Measurements on Nb6C5 (C2/m) find a volume of 12.00 Å³/atom (diffraction). r2SCAN meta-GGA gives Nb6C5 [Pmmm, #47] a volume of 12.1 Å³ per atom. r2SCAN meta-GGA gives cubic double perovskite Ba2CaOsO6 a computed band gap of 0.00 eV. r2SCAN meta-GGA gives PdSi31B16P16 [C2] a formation energy of -0.17 eV per atom. RPBE predicts that the full-Heusler Co2MnAl (110) surface (slab: large) has an adsorption energy of F by RPBE of -0.741 eV. When MgSiO3 (R-3) is measured, the bulk modulus is 212 GPa (ilmenite structure, 298 K, adiabatic). r2SCAN meta-GGA gives akimotoite (MgSiO3) [R-3] a bulk modulus of 212 GPa. HSE06 hybrid DFT predicts that La7Y24VO48 [R-3, #148] (remark: the magnetic order is undecided) has a net magnetic moment of 0.03 μB per atom. r2SCAN+rVV10 predicts that Mn3CrSe6 [R-3, #148] has a largest atomic moment of 4.03 μB, a magnetisation of 0.85 T, a size of the spin polarisation at Fermi level of 100 % and a lead of parallel spins over the best other order of 44 meV per magnetic atom. r2SCAN meta-GGA gives Cu2MgSnSe4 [I-4] an energy of the cheapest swap of two unlike atoms of 0.15 eV. r2SCAN meta-GGA predicts that the Fe13Ge2 (100) surface [C2/m, #12] has a surface energy of 2.17 J/m². r2SCAN meta-GGA predicts that the TaGe (201) surface [P213, #198] has a work function of 4.34 eV. r2SCAN meta-GGA predicts that Re2Fe3Al4 [C2/m, #12] has a net magnetic moment of 0.30 μB per atom. HSE06 with spin-orbit coupling where it matters, over all directions gives SrAs2O6 [P-31m, #162] a mean electron effective mass of 0.46 electron masses. r2SCAN meta-GGA gives Na2LiRhH4 [I4/mmm, #139] a formation energy of -0.35 eV per atom. the study of a defect (r2SCAN, against HSE06's band edges) gives Cu(i) in Sr3Ga3Ge2SbO14 [P321, #150] a defect's formation energy in mid-gap, under the growth that favours it of 1.63 eV and a mid-gap cost of interstitial Cu from its element of 1.63 eV. py-sc-fermi, on r2SCAN's energies with HSE06's band edges predicts that TiSnO4 [Cmmm, #65] has a Fermi level at 300 K, above the valence-band top of 0.99 eV, a log10 of the free holes per cm³ at 300 K of 3.1 and a log10 of the dissolved acceptor atoms per cm³ of 18.7. r2SCAN meta-GGA predicts that Ca2MoO4 [Pbca, #61] has a largest atomic moment of 0.93 μB, a magnetisation of 0.00 T and a lead of parallel spins over the best other order of -17 meV per magnetic atom. r2SCAN+rVV10 gives Ba3SrZn2W2O12 [R3m, #160] a bulk modulus of 151 GPa. In the lab, Nd2PdO4 (I4/mmm) shows a density of 7.654 g/cm³ (X-ray density, X-ray powder diffraction). r2SCAN meta-GGA predicts that Nd2PdO4 [I4/mmm, #139] has a density of 7.68 g/cm³ and a states at Fermi level of 0.347 per eV per atom. r2SCAN+rVV10 gives Pb5Bi4 [C2/m, #12] a bulk modulus of 42 GPa. r2SCAN meta-GGA gives Nb2Te [P4/nmm] (remark: the magnetic order is undecided) a net magnetic moment of 0.02 μB per atom. r2SCAN meta-GGA predicts that the Zr2Cu (11-2) surface [C2/m, #12] has a surface energy of 1.68 J/m². r2SCAN meta-GGA predicts that MgCoNi [Imma, #74] has a shear modulus of 62 GPa and a Young's modulus of 161 GPa. r2SCAN meta-GGA gives Pd8Al [I4/mmm, #139] a net magnetic moment of 0.00 μB per atom. r2SCAN, without spin-orbit coupling, over all directions predicts that CdZn4O5 [I-4m2] has a mean electron effective mass of 0.16 electron masses.